{"compound": "chalcopyrite copper indium diselenide", "space_group": "I4̄2d", "method": "r2SCAN", "C33 [GPa]": 80.5, "C44 [GPa]": 33.4, "C66 [GPa]": 33.0}
{"compound": "beta-HfB₂O₅", "method": "vdW-DF2", "C33 [GPa]": 404, "C44 [GPa]": 138, "C66 [GPa]": 115}
{"compound": "zirconium tin carbide MAX phase", "method": "revPBE", "C33 [GPa]": 219, "C44 [GPa]": 85.2, "C66 [GPa]": 79.7}
{"compound": "filled skutterudite LaRu₄P₁₂", "method": "rev-vdW-DF2", "C33 [GPa]": 301, "C44 [GPa]": 103, "C66 [GPa]": 103}
{"compound": "rock salt barium selenide", "method": "rVV10", "C33 [GPa]": 90.4, "C44 [GPa]": 15.1, "C66 [GPa]": 15.1}
{"compound": "CeRhIn₅", "space_group": "P4/mmm", "method": "vdW-DF2", "C33 [GPa]": 75.8, "C44 [GPa]": 24.2, "C66 [GPa]": 24.8, "expt.": "C33 = 141.4 GPa (tetragonal HoCoGa5 type, single crystal, 300 K, resonant ultrasound spectroscopy), C44 = 43.4 GPa (tetragonal HoCoGa5 type, single crystal, 300 K, resonant ultrasound spectroscopy), C66 = 41.8 GPa (tetragonal HoCoGa5 type, single crystal, 300 K, resonant ultrasound spectroscopy)"}
{"compound": "rock salt europium(II) oxide", "method": "LDA", "C33 [GPa]": 276, "C44 [GPa]": 61.4, "C66 [GPa]": 61.4, "expt.": "C44 = 54.2 GPa (single crystal, 78 K, ultrasonic velocities)"}
{"compound": "monazite lanthanum orthophosphate", "method": "PBEsol", "C33 [GPa]": 179, "C44 [GPa]": 45.8, "C66 [GPa]": 45.9}
{"compound": "LaB₆ (lanthanum hexaboride)", "space_group": "Pm3̄m", "method": "BEEF-vdW", "C33 [GPa]": 469, "C44 [GPa]": 90.6, "C66 [GPa]": 90.6, "expt.": "C44 = 84 GPa (single crystal, 200 K, ultrasonic)"}
{"compound": "zircon dysprosium vanadate", "method": "PBE+D3", "C33 [GPa]": 308, "C44 [GPa]": 45.8, "C66 [GPa]": 16.8, "expt.": "C66 = 15 GPa"}
{"compound": "CaB₆ (calcium hexaboride)", "space_group": "Pm3̄m", "method": "MS2", "C33 [GPa]": 465, "C44 [GPa]": 43.0, "C66 [GPa]": 43.0}
{"compound": "sinoite (disilicon dinitride oxide)", "method": "r²SCAN+D3", "C33 [GPa]": 336, "C44 [GPa]": 145, "C66 [GPa]": 78.9}
{"compound": "zircon-type yttrium chromate(V)", "method": "PBE0", "C33 [GPa]": 329, "C44 [GPa]": 52.9, "C66 [GPa]": 17.9}
{"compound": "beta-brass (CuZn)", "space_group": "Pm-3m", "method": "revTPSS", "C33 [GPa]": 155, "C44 [GPa]": 107, "C66 [GPa]": 107, "expt.": "C44 = 82.3 GPa (0 K, ultrasonic pulse-echo down to 4.2 K)"}
{"compound": "rhombohedral LN", "space_group": "R3c", "method": "r²SCANh", "C33 [GPa]": 248, "C44 [GPa]": 60.9, "C66 [GPa]": 74.6, "expt.": "C33 = 242 GPa (single crystal, 298 K), C44 = 60 GPa (trigonal, 298 K), C66 = 75 GPa (single crystal)"}
{"compound": "rock salt terbium mononitride", "method": "optB88-vdW", "C33 [GPa]": 347, "C44 [GPa]": 119, "C66 [GPa]": 119}
{"compound": "Pb₅Ge₃O₁₁ (lead germanate)", "space_group": "P3", "method": "PBE+D3", "C33 [GPa]": 79.2, "C44 [GPa]": 19.4, "C66 [GPa]": 18.2, "expt.": "C33 = 93 GPa (298 K, ultrasonic pulse superposition), C44 = 22.4 GPa (298 K, ultrasonic pulse superposition), C66 = 21.1 GPa (298 K, ultrasonic)"}
{"compound": "Ca3Cr2Si3O12", "space_group": "Ia-3d", "method": "PBEsol", "C33 [GPa]": 294, "C44 [GPa]": 79.4, "C66 [GPa]": 79.4, "expt.": "C44 = 84 GPa (uvarovite, garnet, single crystal, 298 K)"}
{"compound": "sillenite Bi₁₂GeO₂₀", "method": "PBEsol", "C33 [GPa]": 124, "C44 [GPa]": 26.7, "C66 [GPa]": 26.7, "expt.": "C44 = 25.52 GPa (single crystal, 300 K)"}
{"compound": "AlB2-type magnesium diboride", "method": "r²SCANh", "C33 [GPa]": 283, "C44 [GPa]": 79.6, "C66 [GPa]": 190}
{"compound": "rock salt titanium monocarbide", "method": "r²SCANh", "C33 [GPa]": 545, "C44 [GPa]": 202, "C66 [GPa]": 202, "expt.": "C44 = 180.9 GPa (single crystal, 298 K)"}
{"compound": "Ti₃SiC₂ (titanium silicocarbide)", "space_group": "P6₃/mmc", "method": "r²SCAN0", "C33 [GPa]": 417, "C44 [GPa]": 179, "C66 [GPa]": 158}
{"compound": "Tl (thallium metal)", "space_group": "P6₃/mmc", "method": "LAK", "C33 [GPa]": 33.6, "C44 [GPa]": 5.5, "C66 [GPa]": 3.1, "expt.": "C33 = 54.9 GPa (α-Tl, hcp), C44 = 7.26 GPa (single crystal, 300 K), C66 = 2.7 GPa (hexagonal, single crystal, 298 K)"}
{"compound": "hexagonal tungsten carbide", "method": "BLYP", "C33 [GPa]": 871, "C44 [GPa]": 261, "C66 [GPa]": 214, "expt.": "C33 = 972 GPa (single crystal, ultrasonic pulse-echo), C44 = 328 GPa (single crystal, ultrasonic pulse-echo)"}
{"compound": "alpha-tin", "space_group": "Fd3̄m", "method": "OFR2", "C33 [GPa]": 52.7, "C44 [GPa]": 31.4, "C66 [GPa]": 31.4, "expt.": "C44 = 36.2 GPa (inelastic neutron scattering)"}
{"compound": "thiospinel zinc thiochromite", "method": "r²SCAN+rVV10", "C33 [GPa]": 147, "C44 [GPa]": 56.1, "C66 [GPa]": 56.1}
{"compound": "sphalerite (zinc sulphide)", "method": "r2SCAN", "C33 [GPa]": 107, "C44 [GPa]": 50.1, "C66 [GPa]": 50.1, "expt.": "C44 = 44.6 GPa (cubic)"}
{"compound": "CABB double perovskite", "method": "MS2", "C33 [GPa]": 40.0, "C44 [GPa]": 7.7, "C66 [GPa]": 7.7, "expt.": "C44 = 8.56 GPa (single crystal, inelastic X-ray scattering)"}
{"compound": "NaBrO3", "space_group": "P213", "method": "PBEsol", "C33 [GPa]": 55.9, "C44 [GPa]": 16.3, "C66 [GPa]": 16.3, "expt.": "C44 = 15.1 GPa (single crystal, 298 K, ultrasonic)"}
{"compound": "K2NiF4-type distrontium ruthenate", "method": "r²SCANh", "C33 [GPa]": 266, "C44 [GPa]": 62.5, "C66 [GPa]": 59.0, "expt.": "C33 = 257.2 GPa (tetragonal layered perovskite, single crystal, 4 K, resonant ultrasound spectroscopy), C44 = 69.5 GPa (tetragonal layered perovskite, single crystal, 4 K, resonant ultrasound spectroscopy), C66 = 65.5 GPa (tetragonal layered perovskite, single crystal, 4 K, resonant ultrasound spectroscopy)"}
{"compound": "NaOsO3", "space_group": "Pnma", "method": "PBE+D3", "C33 [GPa]": 256, "C44 [GPa]": 67.2, "C66 [GPa]": 72.6}
{"compound": "half-Heusler niobium iron antimonide", "method": "HSEsol", "C33 [GPa]": 390, "C44 [GPa]": 77.2, "C66 [GPa]": 77.2}